Al1 Cu1 P4 Sn2 (space group I-4)
functional: PET-MAD-S 1.6 (machine-learned potential)
G_VRH: 35.76 GPa
Hill Young's modulus E_H: 91.83 GPa
single-crystal elastic constant C11: 99.44 GPa
single-crystal elastic constant C12: 55.31 GPa
single-crystal elastic constant C13: 56.50 GPa
single-crystal elastic constant C33: 102.9 GPa

rock-salt AlN, -3% (001) biaxial strain
functional: GGA-PBE
remark: without LO-TO splitting
maximum zone-center phonon frequency (no LO-TO splitting): 565 cm⁻¹
lab value: AlN (F-43m): highest zone-centre phonon = 646 cm⁻¹ (film, infrared spectroscopic ellipsometry)

NaCl-type BaSe, +0.75% (001) biaxial strain
functional: PBE+D3(BJ)
elastic strain energy: 1.238 meV per atom
mean in-plane stress (negative in compression): 0.720 GPa

Ge1 O4 Pb3 (space group Cm)
functional: DFT-LDA
V/N: 17 A^3/atom

SiO2 (space group P6222)
functional: HSE06@PBE
calculated band gap: 7.5 eV
lab value: SiO2 (quartz, P3121): band gap = 9.0 eV (approximate)

Al2 Bi1 O6 Sc1 (space group R3), ε = +1.6% along [1-100], all other strain components zero
functional: GLLB-SC
calculated E_g^dir: 5.203 eV

Cl2 Se3 (space group P2_1/c), ε = +2.4% along [100], all other strain components zero
functional: r²SCAN+D3(BJ)
m_e*: 0.99 m₀

Se (space group P3_121), +1.5% (0001) biaxial strain
functional: PBE+D3(BJ)
elastic strain energy: 0.843 meV per atom
mean in-plane stress (negative in compression): 0.415 GPa

Be1 Ga2 O4 (space group P2_1/m)
functional: GFN1-xTB (tight binding)
lowest optical-branch frequency at the BZ center (negative for an imaginary mode): 79.16 cm⁻¹

cinnabar HgTe
functional: GGA-PBEsol
K_0: 32 GPa
lab value: HgTe (F-43m): bulk modulus = 47.59 GPa

CoPdNi (space group P3m1), +3% biaxial strain in the (11-20) plane
functional: MACE-MPA-0 (machine-learned potential)
elastic strain energy: 23.09 meV per atom
mean in-plane stress (negative in compression): 9.301 GPa

Al2 Ga1 In3 Se6, 2D sheet, both in-plane lattice constants changed by +2.25%
functional: PBE0@PBE
remark: doubtful
VBM depth below vacuum: 6.9 eV

Y2GaN3 (space group Cm)
functional: PET-OMAD-S (machine-learned potential)
K_0: 129 GPa

O9 Pb3 Ti2 Zr1 (space group Pmm2), +1% (010) biaxial strain
functional: DFT-LDA
remark: doubtful
m_e*: 1.02 m₀

antiperovskite Na3OCl, +2% (111) biaxial strain
functional: GGA-PBEsol
cell parameter a: 4.523 Å
theoretical density: 2.163 g/cm³
mean nearest-neighbor separation: 2.442 Å
shortest O nearest-neighbour distance: 2.261 Å
longest O bond length in the first coordination shell: 2.261 Å
strain perpendicular to the (111) plane: -1.341 %
lab value: unstrained Na3OCl (Pm-3m): a = 4.496 Å (diffraction)

As2 Mn1 Nb1 (space group P-3m1), +1% (0001) biaxial strain
functional: MACE-MPA-0 (machine-learned potential)
V/N: 17 A^3/atom

HfZrNbS6 (space group P3m1), +3.6% shear strain between [1-100] and [11-20]
functional: PBE+D3(BJ)
near-Fermi-level density of states (DOS, window half-width ≈ 0.2 eV): 0.291 states/eV per atom
elastic strain energy: 4.911 meV per atom
shearing stress (τ): 2.142 GPa

Se4 Sn1 Zr1 (space group I-4)
functional: SevenNet-0 (machine-learned potential)
ΔE_f: -0.7 eV atom⁻¹

EuGe2-type BaSi2
functional: GGA-PBE
V/N: 26 A^3/atom
lab value: volume = 25.20 Å³/atom (diffraction)

Al1 Gd2 Mn1 O6 (space group R-3), at 8 GPa
functional: GGA-PBE
remark: doubtful
near-Fermi-level density of states (DOS, window half-width ≈ 0.2 eV): 0.402 states/eV per atom
degree of spin polarisation around E_F: 77.13 %

Bi1 Sb1 Te3 (space group R3m)
functional: SevenNet-l3i5+D3(BJ) (machine-learned potential)
ΔE_f: -0.2 eV atom⁻¹

Ti8CN7 (space group Cmmm), +1% biaxial strain in the (001) plane
functional: rSCAN
near-Fermi-level density of states (DOS, window half-width ≈ 0.4 eV): 0.394 states/eV per atom

Ba2MnVSb4 (space group I-4m2), +1.5% biaxial strain in the (001) plane
functional: GGA-PBEsol
remark: not the ground state
strain perpendicular to the (001) plane: -1.564 %

Ni (space group Fm-3m), spins ferromagnetic
functional: GGA-PBE
near-Fermi-level density of states (DOS, window half-width ≈ 0.4 eV): 1.523 states/eV per atom
degree of spin polarisation around E_F: -69.88 %
maximum spin magnetic moment on a single atom: 0.718 Bohr magnetons
lab value: Ni (Fm-3m): ordered moment = 0.6 μB (for Ni, reduced to saturation at 0 K)